According to SevenNet-0 (machine-learned potential), NiAg2Cu4 (space group R3m) has an enthalpy of formation of 0.1 eV atom⁻¹.
At the SevenNet-l3i5 (machine-learned potential) level, YAuSn2S4 (space group P2/m) shows a lowest zone-centre optic mode frequency (negative when imaginary) of -90.85 cm⁻¹.
At the rev-vdW-DF2 level, cubic WSe$_3$ (tungsten triselenide) (space group #221) shows an enthalpy of formation of 0.3 eV atom⁻¹.
According to HSE06, trigonal Mg$_3$Cd$_2$ZnSe$_6$ (space group #156) has a calculated minimum direct band gap of 2.166 eV.
According to LDA, orthorhombic BaPb$_2$Hf$_3$O$_9$ (space group #65) has a calculated band gap of 3.1 eV.
According to HSE06, orthorhombic NiPt$_3$Te$_4$ (space group #69) (under biaxial strain of +2% in the (001) plane) has a calculated band gap of 0.0 eV.
At the PBEsol level, YIG garnet (remark: doubtful) shows an enthalpy of formation of -2.2 eV atom⁻¹. In experiments on it, the formation enthalpy is -4980 kJ/mol (cubic garnet, powder, 298 K, oxide melt drop solution calorimetry).
According to HSE06, monoclinic CrGeF$_4$ (space group #15) (at 3 GPa) has a unit cell dimension a of 7.247 Å, a b lattice parameter of 11.04 Å, a lattice parameter c of 5.316 Å, a crystallographic density D$_x$ of 4.072 g/cm3, an average distance from each atom to its closest neighbor of 1.974 Å and a mean bond length between the Cr site and its 6 nearest neighbours of 2.117 Å.
According to PBEsol, triclinic BaLaZnNbO$_6$ (space group #1) has a largest Ba–ligand distance in the first coordination shell of 3.132 Å.
At the MACE-MPA-0 (machine-learned potential) level, monoclinic Ba$_2$CuAuAs$_2$ (space group #12) (shear strain of +2.25% between the [010] and [100] directions) shows a strain energy of 1.299 meV per atom and a shear stress σ$_s$ of 0.685 GPa.
At the HSE06@PBE level, rhombohedral LaInAl$_2$O$_6$ (space group #155) shows a calculated band gap of 3.4 eV.
According to r²SCAN+D3(BJ), monoclinic HfTeSe$_4$ (space group #12) has a bulk modulus B of 32 GPa.